1. face-centered tetragonal In, ε = +2% along [001], all other strain components zero: LDA DOS within ~0.2 eV of EF 0.441 states/eV per atom, average electron speed at the Fermi level 14.79 10⁵ m/s, intraband plasma frequency ωp (isotropic average) 10.03 eV, bare in-plane plasma frequency ωp,ab 10.00 eV, intraband plasma energy for polarisation parallel to the c axis 10.10 eV, (ρλ)_avg over directions 7.708 10⁻¹⁶ Ω m²; vs experiment: unstrained In (I4/mmm): plasma energy 10.9 eV (unrestricted Drude plus two-Lorentz fit)
2. Zr2Bi (I4/mmm): LDA DOS within ~0.2 eV of EF 0.839 states/eV per atom
3. Al4CuNbTi2 (Pmmm): r2SCAN DOS within ~0.2 eV of EF 0.468 states/eV per atom
4. Ru2Ta (P63/mmc): LDA DOS within ~0.2 eV of EF 0.955 states/eV per atom
5. IrNiSi4 (R-3m): TPSS DOS within ~0.2 eV of EF 0.224 states/eV per atom
6. AuGe2NiY (I-4m2): r2SCAN+rVV10 DOS within ~0.2 eV of EF 0.394 states/eV per atom
7. L12 Fe3Ga (Pm-3m), +1.5% shear strain between [001] and [110]: rMS-RPBEl DOS within ~0.2 eV of EF 0.413 states/eV per atom, average electron speed at the Fermi level 3.174 10⁵ m/s, spin polarization near EF -57.40 %, highest spin magnetic moment among all atomic sites 2.431 μB, energy relative to the unstrained structure 1.174 meV per atom, stress in shear 2.087 GPa; vs experiment: unstrained Fe3Ga (Fm-3m): ordered moment 2.18 μB (for Fe, 298 K, site D)
8. Ta2Se (P4/nmm), +2% biaxial strain in the (001) plane: HISS DOS within ~0.2 eV of EF 0.475 states/eV per atom
9. AlNb2W (P4/mmm): HSE06 DOS within ~0.2 eV of EF 0.525 states/eV per atom, average electron speed at the Fermi level 3.805 10⁵ m/s, Voigt–Reuss–Hill shear modulus 86.38 GPa, aggregate Young's modulus Y (VRH) 225.9 GPa, C11 282.5 GPa, C12 165.2 GPa
10. N3ScZr2 (P-3m1): HSE06 DOS within ~0.2 eV of EF 0.222 states/eV per atom, Voigt–Reuss–Hill shear modulus 175.8 GPa, aggregate Young's modulus Y (VRH) 428.4 GPa, C11 482.2 GPa, C12 135.8 GPa, C13 142.7 GPa
11. Co2HfSi2 (I4/mmm), -2% (110) biaxial strain: HISS DOS within ~0.2 eV of EF 0.254 states/eV per atom, energy relative to the unstrained structure 16.75 meV per atom, mean in-plane normal stress in the tension-positive convention -10.80 GPa
12. Ag3AsSe4 (P-43m), -0.8% (111) biaxial strain: BLYP (remark: doubtful) DOS within ~0.2 eV of EF 0.720 states/eV per atom